compound & space group & measured & method & remark & highest phonon wavenumber at q = 0 (without LO–TO splitting) [1/cm] \\
\hline
211 MAX phase vanadium aluminum carbide & - & - & BLYP & without LO-TO splitting & 651 \\
stannite CCoTS & - & - & r²SCAN0 & without LO-TO splitting & 367 \\
orthorhombic potassium thioantimonate & Cmc2$_{1}$, No. 36 & highest zone-centre phonon 390 cm⁻¹ (powder, Raman) & BLYP & without LO-TO splitting & 342 \\
rock-salt rubidium chloride & Fm$\bar{3}$m, No. 225 & RbCl (Fm-3m): highest zone-centre phonon 118 cm⁻¹ (film, far-infrared transmission) & rev-vdW-DF2 & without LO-TO splitting & 121 \\
orthorhombic strontium bismuth niobate & Cmc2$_{1}$, No. 36 & - & rev-vdW-DF2 & without LO-TO splitting & 860 \\
indium(III) phosphide & - & highest zone-centre phonon 306.9 cm⁻¹ (zinc blende (B3), confocal micro-Raman) & r²SCAN0 & without LO-TO splitting & 307 \\
SrFe2As2 & I4/mmm & highest zone-centre phonon 264 cm⁻¹ (tetragonal ThCr2Si2 type, 300 K, polarized Raman scattering) & HSEsol & without LO-TO splitting & 259 \\
rock-salt NaF & Fm-3m & highest zone-centre phonon 250.5 cm⁻¹ & vdW-DF3-opt2 & without LO-TO splitting & 252 \\
Nb$_{2}$CAs MAX phase & - & - & PBE & without LO-TO splitting & 601 \\
zinc telluride & - & highest zone-centre phonon 176.8 cm⁻¹ (inelastic neutron scattering at room temperature) & RPBE & without LO-TO splitting & 158 \\
wurtzite cadmium(II) sulfide & - & CdS (F-43m): highest zone-centre phonon 246 cm⁻¹ (film, 4.1 nm, 100 K, in situ resonant Raman) & AM05 & without LO-TO splitting & 291 \\
orthorhombic silver tungsten oxide & Pnn2, No. 34 & Ag2WO4 (Fd-3m): highest zone-centre phonon 912 cm⁻¹ (powder, micro-Raman) & RPBE & without LO-TO splitting & 861 \\
rock-salt silver(I) bromide & Fm$\bar{3}$m, No. 225 & highest zone-centre phonon 79 cm⁻¹ (290 K, far-infrared reflection) & PET-MAD, harmonic, on a structure that the potential relaxed and DFT didn't & without LO-TO splitting & 79 \\
orthorhombic aluminum tungstate & - & - & PET-OMat, harmonic, on a structure that the potential relaxed and DFT didn't & without LO-TO splitting & 998 \\
zircon lutetium orthovanadate & - & highest zone-centre phonon 899 cm⁻¹ (Raman) & rev-vdW-DF2 & without LO-TO splitting & 891 \\
T′-phase neodymium cuprate & - & highest zone-centre phonon 511 cm⁻¹ (tetragonal T' structure, single crystal, infrared reflectivity) & r²SCAN & without LO-TO splitting & 513 \\
Ti$_{3}$GeC$_{2}$ MAX phase & - & highest zone-centre phonon 664 cm⁻¹ (highest Raman-active mode, A1g, Raman spectroscopy) & LAK & without LO-TO splitting & 672 \\
CsCl-type cesium iodide & Pm$\bar{3}$m, No. 221 & highest zone-centre phonon 63.71 cm⁻¹ (measured phonon dispersion) & LDA & without LO-TO splitting & 68 \\
Nd2Zr2O7 & Fd-3m & - & revPBE & without LO-TO splitting & 714 \\
monoclinic iron phosphorus trisulfide & C2/m, No. 12 & highest zone-centre phonon 579 cm⁻¹ (single crystal, 295 K, Raman) & AM05 & it relaxed far from the starting structure; without LO-TO splitting & 559 \\
cubic aluminum nitride & F$\bar{4}$3m, No. 216 & AlN (F-43m): highest zone-centre phonon 646 cm⁻¹ (film, infrared spectroscopic ellipsometry) & optB88-vdW & without LO-TO splitting & 646 \\
rhombohedral Sc$_{3}$CrO$_{6}$ & R$\bar{3}$, No. 148 & - & revPBE+D3 & without LO-TO splitting & 681 \\
chalcopyrite copper gallium disulfide & I$\bar{4}$2d, No. 122 & highest zone-centre phonon 372 cm⁻¹ (chalcopyrite, Raman spectroscopy) & PBE+D3 & without LO-TO splitting & 359 \\
delafossite LaCuO2 & R-3m & highest zone-centre phonon 652 cm⁻¹ (3-layer polytype, powder, Raman) & PET-OMat, harmonic, on a structure that the potential relaxed and DFT didn't & without LO-TO splitting & 633 \\